1. (11-20) rhombohedral GaScN2 surface (R3m), 5.0 Å thick layer: PBEsol avg. NN distance rNN 1.927 angstrom, slab thickness d between the centres of the outermost atoms 3.408 angstrom, smallest interatomic separation 1.851 angstrom
2. orthorhombic YSc3Ga2N6 (Pmm2): PBE a-axis lattice constant 3.186 angstrom, b lattice parameter 4.618 angstrom, unit cell dimension c 9.471 angstrom, crystallographic density Dx 5.330 g/cm^3, avg. NN distance rNN 2.206 angstrom, mean Sc–neighbor distance (6 nearest neighbors) 2.261 angstrom
3. rhombohedral Sb2Te3 (R-3m), two-dimensional crystal, 3-layer stack: PET-MAD-S 1.6+D3(BJ) (machine-learned potential) cleaving energy 0.4 J m-2
4. orthorhombic TiNiGe2 (Pmn21): PET-OMat-S (machine-learned potential) formation energy per atom -0.3 eV per atom
5. monoclinic WMoSi4 (C2/m): PBEsol density of states within about 0.4 eV of the Fermi energy 0.129 states/eV per atom
6. rhombohedral GeBi2Te4 (R3m), two-dimensional crystal, 2-layer stack: rSCAN (remark: doubtful) electron affinity 4.2 eV
7. MgZnTe2 (P3m1): PBE computed Eg^dir 1.383 eV
8. (110) C49 HfSi2 surface (Cmcm), 3.6 Å thick layer: PET-OMAD-S (machine-learned potential) surface energy σ 2.1 J m-2
9. half-Heusler MgCuBi: PBEsol density of states within about 0.2 eV of the Fermi energy 0.190 states/eV per atom, ⟨vF⟩ 7.834 10⁵ m/s
10. (001) orthorhombic Ca2Sn surface, 14.4 Å thick layer: r2SCAN (remark: doubtful: it includes the strain energy of another functional's geometry) surface energy σ 1.1 J m-2
11. orthorhombic Nb8CN5 (C222): PW91 (remark: doubtful: it includes the strain energy of another functional's geometry) formation energy per atom -1.1 eV per atom
12. cubic Mg3ZnO4 (Pm-3m), Bi_Mg, doped with 16.7% bismuth: r2SCAN a-axis lattice constant 4.422 angstrom, average bond length at the dopant site (6 nearest neighbors) 2.352 angstrom, ΔV/V (per-atom volumes) 14.86 %
13. (100) monoclinic CaMn5S6 surface (C2/m), 16.6 Å thick layer: LDA (remark: not the ground state) magnetic moment 1.9 Bohr magnetons per atom
14. tetragonal SnGeO4 (I-4m2): PBE a-axis lattice constant 3.921 angstrom, unit cell dimension c 9.816 angstrom, crystallographic density Dx 5.619 g/cm^3, avg. NN distance rNN 1.946 angstrom, mean Sn–neighbor distance (6 nearest neighbors) 2.062 angstrom
15. orthorhombic W3MoS8 (Pmm2): GFN1-xTB (tight binding) (remark: doubtful: it relaxed to a cell whose proportions differ from the given one's by over 8%) computed maximum gap around the Fermi energy 1.425 eV, computed HOMO-LUMO energy gap ΔEHL 1.425 eV [measured: Mo0.25W0.75S2 (alloy, P63/mmc): optical gap = 1.9 eV (1 layer, reflectance contrast at room temperature)]
16. ilmenite CdSnO3: PET-OMAD-S+D3(BJ) (machine-learned potential) volume 13 A^3/atom
17. rhombohedral NaTaN2 (R-3m): HSE06 computed maximum gap around the Fermi energy 2.273 eV, computed HOMO-LUMO energy gap ΔEHL 2.273 eV
18. Si (C2/m), As substituting for Si (site 2 of 4), 1 in 32: r2SCAN a-axis lattice constant 13.78 angstrom, b lattice parameter 3.902 angstrom, unit cell dimension c 6.294 angstrom, average bond length at the dopant site (4 nearest neighbors) 2.468 angstrom, ΔV/V (per-atom volumes) 0.314 %
19. monoclinic GeSi2 (Cm), B_Si (site 8 of 8), 1/16 substitution: PBEsol substitution energy 0.9 eV
20. (100) tetragonal VMnP surface (P4/nmm), 8.7 Å thick layer: PBE (remark: doubtful) magnetic moment 0.5 Bohr magnetons per atom
21. ScInSb2Te6, neutral In-on-Sb antisite (site 1 of 2) in a sheet, 20-atom cell, from the pure elements: PET-OMAD-S (machine-learned potential) defect formation enthalpy ΔHf -0.3 eV
22. rhombohedral B2AsSb (R3m), S_As, doped with 14.3% sulfur: LDA a-axis lattice constant 3.512 angstrom, unit cell dimension c 17.19 angstrom, average bond length at the dopant site (4 nearest neighbors) 2.056 angstrom, ΔV/V (per-atom volumes) -0.882 %
23. (110) orthorhombic Ru2CoNi surface (Pmmm), 6.3 Å thick layer: r²SCAN+rVV10 density of states within about 0.2 eV of the Fermi energy 1.024 states/eV per atom, DOS spin polarization near EF 11.99 %, maximum local spin moment 1.750 μB
24. (10-10) hexagonal CdS surface, 14.3 Å thick layer: PBE VBM depth below vacuum 5.9 eV [measured: CdS (P63mc): ionisation energy = 7.26 eV (photoemission)]